Calculated properties

compound & space group & case & functional & remark & result & experiment \\
\hline
tetragonal ordered In1.5Ga0.5AsBi & P-4m2 & - & DFT (PBE) & - & lowest Γ-point phonon frequency excluding acoustic modes (imaginary reported as negative) 24.30 cm⁻¹ & - \\
carbon & - & sheet, -1% uniaxial strain in its plane, at right angles to a shortest lattice vector & PET-MAD-S 1.6 (machine-learned potential) & - & lowest Γ-point phonon frequency excluding acoustic modes (imaginary reported as negative) 808.9 cm⁻¹ & - \\
hexagonal tin(IV) oxide & P6_222 & - & rigid-ion Morse (force field) & - & relative energy (rutile phase = 0) 521.2 meV atom⁻¹ & - \\
rhombohedral ordered AlP0.5As0.5 & R3m & - & PBE+D3(BJ) & - & average volume per atom 21.8 Å3/atom & - \\
Li3AlH6 & R-3 & +1% uniaxial strain along [0001] & MS2 & - & average volume per atom 8.6 Å3/atom & unstrained Li3AlH6 (R-3): volume = 8.94 Å³/atom (diffraction) \\
tetragonal RbH8ScN4 & P4/n & on the lattice of RbH8AlN4 & DFT (PBE) & - & conduction-band effective mass 0.52 m_0 & - \\
trigonal ordered In0.75Ga0.25Te0.5Se0.5 & P3m1 & +1% uniaxial strain along [1-100] & SevenNet-0+D3(BJ) (machine-learned potential) & - & elastic strain energy 0.367 meV atom⁻¹; uniaxial stress (tension positive) 0.387 GPa & - \\
trigonal ordered Hg0.25Zn0.75S & P3m1 & -0.75% biaxial strain in the (0001) plane & Stillinger-Weber (force field) & - & average volume per atom 20.9 Å3/atom & - \\
α-stannous sulfide & - & - & vdW-DF2 & - & average volume per atom 30.0 Å3/atom & volume = 24.54 Å³/atom (diffraction) \\
rhombohedral GeSi2N4 & R3m & +1.5% uniaxial strain along [0001] & DFT (PBE) & - & average strain perpendicular to the loading direction -0.152 % & - \\
In2Ga3N5 & R3m & - & SevenNet-l3i5+D3(BJ) (machine-learned potential) & - & lowest Γ-point phonon frequency excluding acoustic modes (imaginary reported as negative) 58.85 cm⁻¹ & - \\
KNaGe7 & P3m1 & - & DFT (PBE) & - & computed electronic band gap 0.00 eV & - \\
orthorhombic ordered Sc2FeIn0.5Al0.5 & Pmmm & - & PET-OMat-S (machine-learned potential) & - & B_0 88 GPa & - \\
monoclinic Pd3NiGe4 & Pm & - & DFT (PBE) & - & average volume per atom 16.1 Å3/atom & - \\
rhombohedral IrCo & R-3m & - & SCAN & - & net spin moment 0.00 μ_B/atom & - \\
monoclinic palladium diphosphide & C2/c & - & DFT (PBEsol) & - & formation energy from the elements -0.49 eV per atom & - \\
orthorhombic Cd2SnZnO4 & Pmm2 & -1.5% uniaxial strain along [001], other dimensions held & PBE+D3 & - & computed electronic band gap 0.91 eV & - \\
cubic tin ditelluride & Fd-3m & - & DFT (PBE) & - & lowest Γ-point phonon frequency excluding acoustic modes (imaginary reported as negative) 19.64 cm⁻¹ & - \\
InAlAsSb & Pmm2 & - & DFT (PBE) & - & lowest Γ-point phonon frequency excluding acoustic modes (imaginary reported as negative) 56.93 cm⁻¹ & - \\
bcc titanium & - & - & SCAN & - & DOS near E_F (about ±0.2 eV) 2.177 states/eV per atom; average band velocity magnitude at E_F 3.064 10⁵ m/s & - \\
hexagonal LiPb & P-6m2 & - & DFT (PBEsol) & - & ρ 7.751 g/cm3; ⟨d_NN⟩ 3.021 Å; cell parameter a 3.394 Å; c-axis lattice parameter 4.598 Å; mean distance d_avg of the 12 nearest atoms from the Li site 3.208 Å & - \\
Li2F3 & R-3c & - & DFT (PBEsol) & - & DOS near E_F (about ±0.2 eV) 1.258 states/eV per atom & - \\
fcc cobalt metal & - & no spin & WC & - & DOS near E_F (about ±0.4 eV) 2.118 states/eV per atom & - \\
rhombohedral AuAg3In & R3m & -1.5% biaxial strain in the (0001) plane & r2SCAN meta-GGA & doubtful & DOS near E_F (about ±0.2 eV) 0.318 states/eV per atom; elastic strain energy 3.044 meV atom⁻¹ & - \\